DFT (PBEsol) predicts that γ′-Co<sub>3</sub>Ta (at 5 GPa) has a calculated band gap of 0.00 eV.
B3LYP predicts that Sn2Si3Ge5 (I-4m2) (-0.8% uniaxial strain along [110]) has a calculated smallest direct gap of 1.109 eV.
GW (G0W0 from PBE) predicts that Hf3SnO8 (P-4m2) has a calculated band gap of 4.00 eV.
DFT (PBE) predicts that AuIn2Sb2 (P-3m1) (at 1 GPa) (remark: doubtful: the cells may differ in a second way, such as a distortion that only some of them made, so their differences needn't come from the stated change) has a volume of 25.1 Å³ per atom.
MACE-MPA-0 (machine-learned potential) gives tetragonal TaZrCa<sub>2</sub>O<sub>6</sub> (P4/mmm) a shear modulus (Hill average) of 62.76 GPa, a Young's modulus (Hill average) of 167.1 GPa, an elastic constant C11 of 245.4 GPa, an elastic constant C12 of 166.3 GPa, an elastic constant C13 of 85.81 GPa and an elastic constant C33 of 321.2 GPa.
PET-MAD-S 1.6+D3(BJ) (machine-learned potential) gives B4NAs3 (Pmm2) a formation energy of -0.03 eV per atom.
DFT (PBEsol) predicts that CuSO4 (Pnma) has a density of 3.925 g/cm³, a mean distance to the nearest neighbour of 1.556 Å, a lattice constant a of 8.395 Å, a lattice constant b of 6.613 Å, a lattice constant c of 4.865 Å and a mean distance from the Cu site to its 6 nearest neighbours of 2.104 Å. In experiments on it, the density is 3.89 g/cm³ (chalcocyanite, calculated from the cell, X-ray cell) and a = 8.396, b = 6.676, c = 4.827 Å (100 K, diffraction, on the paper's own axes).
DFT (PBE) predicts that Nb3Ni3C (Fd-3m) has a magnetic moment of 0.00 μB per atom.
PBE+D3(BJ) gives Sb2O3 (Pccn) a volume of 16.5 Å³ per atom. In experiments on it, the volume is 16.50 Å³/atom (diffraction).
DFT (PBEsol) predicts that Sn2Ge5Si5 (P3m1) (remark: doubtful: it includes the strain energy of another functional's geometry) has a formation energy of 0.09 eV per atom.
DFT (PBE) gives CdHgSe2 (P3m1) (-1.2% uniaxial strain along [1-100]) (remark: without LO-TO splitting) a highest zone-center phonon of 169 cm⁻¹.
DFT (PBE) predicts that ilmenite sodium bismuthate (at 6 GPa) has a change in volume of -8.843 %.
PBE+D3(BJ) gives trigonal ordered ZrS<sub>0.5</sub>Se<sub>1.5</sub> (P3m1) (on the lattice of Sn2SSe3) an elastic constant C33 of 38.93 GPa and an elastic constant C44 of 12.69 GPa.
DFT (PBEsol) gives hafnium niobium titanium oxide (HfNbTi$_2$O$_8$) (Cmm2, no. 35) (-2% axial strain in the [100] direction) a magnetic moment of 0.07 μB per atom.
DFT (PBE) predicts that TiVO3 (R3c) has a largest spin moment on one atom of 1.809 μB.
rigid-ion Morse (force field) predicts that tetragonal Ti<sub>2</sub>ZrBa<sub>3</sub>O<sub>9</sub> (P4mm) (-1% uniaxial strain along [001]) has a volume of 13.5 Å³ per atom.
r2SCAN meta-GGA gives trigonal ordered Ta<sub>0.75</sub>Nb<sub>0.25</sub>P (P3m1) a density of 8.020 g/cm³, a mean distance to the nearest neighbour of 2.406 Å, a lattice constant a of 3.467 Å, a lattice constant c of 15.11 Å and a mean distance from the P site to its 4 nearest neighbours of 2.421 Å.
PET-MAD-S 1.6 (machine-learned potential) gives B2 RuAl (Pm-3m) a bulk modulus of 200 GPa. In the lab, RuAl (Pm-3m) shows a bulk modulus of 208 GPa (polycrystal, experimental column of Table 8).
DFT (PBEsol) predicts that Rb4HCl3 (P4/mmm) (-1.5% biaxial strain in the (100) plane) has a lowest optical phonon at the zone centre (negative if imaginary) of 25.53 cm⁻¹, a mean electronic relative permittivity of 2.522 and a long-wavelength refractive index (mean over directions) of 1.588.
r2SCAN+D3(BJ) gives orthorhombic ordered MoS<sub>0.5</sub>Se<sub>1.5</sub> (Imm2) (+1% biaxial strain in the (010) plane) a longest distance from S to its first shell of neighbours of 2.424 Å.
DFT (PBE) gives sulvanite-type copper tantalum selenide (-1.5% uniaxial strain along [111]) a volume of 23.2 Å³ per atom.
DFT (PBEsol) predicts that tetragonal SnHfSr<sub>2</sub>O<sub>6</sub> (I4/m) (-1% biaxial strain in the (001) plane) has a volume of 13.2 Å³ per atom.
PET-OMat-S (machine-learned potential) gives trigonal ordered Na<sub>0.5</sub>Li<sub>0.5</sub>HgTe (P-3m1) a volume of 28.1 Å³ per atom.
r2SCAN meta-GGA gives trigonal Pd<sub>3</sub>Pt<sub>2</sub>Ge<sub>2</sub>Si<sub>3</sub> (P3m1) (at 2.5 GPa) a lattice constant a of 3.662 Å, a lattice constant c of 14.25 Å, a density of 9.420 g/cm³, a mean distance to the nearest neighbour of 2.448 Å, a shortest distance from Si to its first shell of neighbours of 2.307 Å and a longest distance from Si to its first shell of neighbours of 2.806 Å.
optB88-vdW predicts that hexagonal Al<sub>2</sub>NP (P-6m2) has a hole mass (harmonic mean over directions) of 1.305 m_e.
PET-OMAD-S (machine-learned potential) predicts that SnSi2 (P6/mmm) has a formation energy of 0.32 eV per atom.
revTPSS gives SnGeO4 (Pnc2) (+3% biaxial strain in the (001) plane, other dimensions held) a hole mass (harmonic mean over directions) of 1.911 m_e.
r2SCAN+D3(BJ) predicts that antimonselite (antimony selenide) (+2% biaxial strain in the (100) plane) has a volume of 28.2 Å³ per atom. Experimentally, unstrained Sb2Se3 (Pnma) has a volume of 26.92 Å³/atom (diffraction).
PET-OMAD-S (machine-learned potential) gives B4 magnesium oxide (on the lattice of ZnO) a shear modulus (Hill average) of 49.32 GPa, a Young's modulus (Hill average) of 130.5 GPa, an elastic constant C11 of 199.8 GPa, an elastic constant C12 of 103.2 GPa, an elastic constant C13 of 77.66 GPa and an elastic constant C33 of 189.8 GPa. When unstrained MgO (Fm-3m) is measured, the shear modulus is 130.2 GPa (experimental value quoted from Sinogeikin and Bass). When unstrained MgO (rock-salt, Fm-3m) is measured, the Young's modulus is 300 GPa.
mBJ gives BaSrHf2O6 (Amm2) (-1% biaxial strain in the (001) plane) an electron effective mass of 0.53 electron masses.
DFT (PBEsol) gives monoclinic ordered Ba<sub>0.25</sub>Sr<sub>0.75</sub>F<sub>2</sub> (C2/m) a calculated smallest direct gap of 6.801 eV.
MACE-MPA-0 (machine-learned potential) gives rhombohedral Ga<sub>6</sub>InAs<sub>7</sub> (R3m) (at 2 GPa) a volume of 23.8 Å³ per atom.